{"compound": "theta-aluminum(III) oxide", "system": "neutral O vacancy (site 1 of 3), 30 atoms/cell", "observed": "undoped Al2O3 (θ, C2/m): band gap 7.4 eV", "method": "HSE06@PBE", "calculated widest gap near the Fermi level [eV]": 4.365, "calculated gap between filled and empty levels [eV]": 4.365}
{"compound": "S8 Si1 Sn3", "system": "neutral S vacancy (site 3 of 3) in a sheet, 24 atoms/cell", "method": "HSE06@PBE", "calculated widest gap near the Fermi level [eV]": 1.117, "calculated gap between filled and empty levels [eV]": 1.117}
{"compound": "Mo1 Se2 Te2 W1", "space_group": "P-6m2", "system": "substitutional Bi on the Te site, 12.5% Bi-doped, under +1.2% (0001) epitaxial strain", "method": "DFT (LDA)", "calculated widest gap near the Fermi level [eV]": 0.255, "calculated gap between filled and empty levels [eV]": 0.000}
{"compound": "FeSi-type RuSi", "space_group": "P213", "system": "neutral Ru vacancy, 32-atom cell", "observed": "undoped RuSi (P213): band gap 0.26 eV (electrical transport)", "method": "DFT-HSE06", "calculated widest gap near the Fermi level [eV]": 0.674, "calculated gap between filled and empty levels [eV]": 0.000}